First-principles data

PET-OMat-S (machine-learned potential) run on hexagonal IrPbTh (space group P-62m) (remark: without LO-TO splitting) finished: highest phonon wavenumber at q = 0 (without LO–TO splitting) = 156 cm⁻¹
DFT (PBEsol) run on rhombohedral K4P2Zn (space group R-3m), biaxial ε∥ = +3%, (0001) plane finished: lattice parameter along the a axis = 5.745 Å, c lattice constant = 25.66 Å, theoretical density = 1.927 g/cm³, avg. NN distance rNN = 2.824 Å, minimum first-shell distance around Zn = 2.196 Å, longest Zn bond length in the first coordination shell = 2.196 Å [observed: unstrained K4P2Zn (R-3m): a = 5.664 Å (single crystal, single-crystal X-ray diffraction)]